Calculated properties

- ZrN [P63/mmc], (10-10) surface, 11.0 Å film: DFT (PBE) work function 3.94 eV; vs expt.: ZrN (Fm-3m): work function 3.9 eV
- TaSiC2 [P3m1], (11-20) surface, 9.7 Å film: revPBE work function 3.84 eV
- hcp zinc(0001) [P6_3/mmc], thickness t = 9.9 Å: MS2 work function 4.37 eV; vs expt.: work function 4.4 eV (single crystal, (0001) face, photoemission)